Computed values

Task: estimate the r²SCAN+rVV10 result for Ba$_4$Zr$_3$PbO$_{12}$ (Im$\bar{3}$m, cubic) (remark: doubtful: it includes the strain energy of another functional's geometry).
Answer: formation energy -3.27 eV atom⁻¹

Q: What does DFT-PBEsol give for KLaZr$_2$O$_6$ (Pmm2, orthorhombic)?
A: The formation energy is -3.29 eV atom⁻¹.

Q: What does PBE+U give for GdAu$_4$Al$_8$Si (I4/mmm, tetragonal)?
A: The formation energy is -0.50 eV atom⁻¹.

Task: estimate the DFT-PBEsol result for Hf$_3$TiAlSi$_3$ (Pm, monoclinic).
Answer: formation energy -0.75 eV atom⁻¹

Task: estimate the DFT-PBE result for CdMg3O4 (P-4m2).
Answer: formation energy -2.21 eV atom⁻¹

Q: What does DFT-PBEsol give for Mg2CdBeS4 (Cm)?
A: The formation energy is -1.07 eV atom⁻¹.

Task: estimate the DFT-PBEsol result for CoCu (P6$_3$/mmc, hexagonal).
Answer: formation energy 0.15 eV atom⁻¹

Task: estimate the SevenNet-l3i5 (machine-learned potential) result for CaGa$_2$ (P6$_3$/mmc, hexagonal).
Answer: formation energy -0.51 eV atom⁻¹
Measurements on CaGa2 (P63/mmc) find a formation enthalpy of -116 kJ/mol (give or take 0.05, at 298 K, by liquid-gallium solution calorimetry).